Simulation summary

At the DFT (PBEsol) level, L10 FeNi (#123) shows an average volume per atom of 11 Å³/atom. As measured, FeNi (P4/mmm) has a volume of 11.49 Å³/atom (diffraction).
According to DFT-LDA, AgIn (#187) (+2% (112̄0) biaxial strain) has a density of states N(E) averaged over approximately EF ± 0.2 eV of 0.264 states/eV per atom, a ⟨vF⟩ of 11.97 10⁵ m/s and a mean in-plane normal stress in the tension-positive convention of 0.580 GPa.
At the DFT (PBE) level, Mn₃FeGe₄ (#146) shows an E_form of -0.1 eV atom⁻¹.
At the PBE+D3(BJ) level, Pb₂CaI₆ (#156) shows an E_form of -1.3 eV atom⁻¹.
At the MS2 level, α-cristobalite SiO₂ (#92) shows a computed minimum direct band gap of 5.973 eV. In experiments on SiO2 (P42/mnm), the optical gap is 8.75 eV (single crystal, 290 K, optical absorption threshold).
At the DFT (PBE) level, a sheet of Mo3Nb2VS12 (-3% biaxial strain in its plane) shows a work function φ of 5.9 eV.
According to PBE+D3(BJ), metacinnabar (HgS) has a mass per unit volume of 7.482 g/cm3, a mean NN distance of 2.560 Å, a lattice constant a of 5.911 Å and a smallest separation between any mercury atom and another atom of 2.560 Å. In experiments on it, the density is 7730 kg/m³, or 7.73 g/cm³ (β, 298 K) and a = 5.852 Å (sphalerite, 298 K).
At the PBE0@PBE level, HfWO₅ (#5) (P = 8 GPa) shows a computed Eg of 5.1 eV.